CoNiTi2O6 (R3) (+2.25% shear strain between [1-100] and [11-20]) was studied in PBE, where its calculated bandgap equals 0.4 eV.

SnSi3O8 (Immm) was studied in PBE, where its enthalpy of formation equals -2.3 eV per atom.

Within LDA, ScInN2 (R-3m) is found to have an effective mass of electrons of 0.69 m_e.

Within rVV10, tungsten diselenide (WSe<sub>2</sub>) (P6<sub>3</sub>/mmc, #194) (in the HfSe<sub>2</sub> lattice) (remark: without LO-TO splitting) is found to have a highest phonon wavenumber at q = 0 (without LO–TO splitting) of 244 cm-1. In the lab, WSe2 (2H intrinsic bilayer, P63/mmc) shows a highest zone-centre phonon of 309 cm⁻¹ (few layers, 2 layers, 300 K, micro-Raman spectroscopy).

Within PBEsol, HfWN2 (P-6m2) (+3% biaxial strain in the (0001) plane) is found to have a mean atomic volume of 11 A^3/atom.

Within PBEsol, Au<sub>6</sub>LuY (R-3m, #166) is found to have a mean atomic volume of 19 A^3/atom.

Within PBEsol, an ultrathin sheet of lead(II) oxide (PbO) (in the SnO lattice) (remark: doubtful: it relaxed to a cell whose proportions differ from the given one's by over 8%) is found to have an IP of 5.0 eV.

NbO<sub>8</sub>TiV<sub>2</sub> (Pmmm, #47) ([100] axis strained uniaxially by +1.6%) was studied in PBE, where its maximum first-shell bond length around oxygen equals 1.995 Å and its mean transverse strain ε<sub>trans</sub> equals -0.514 %.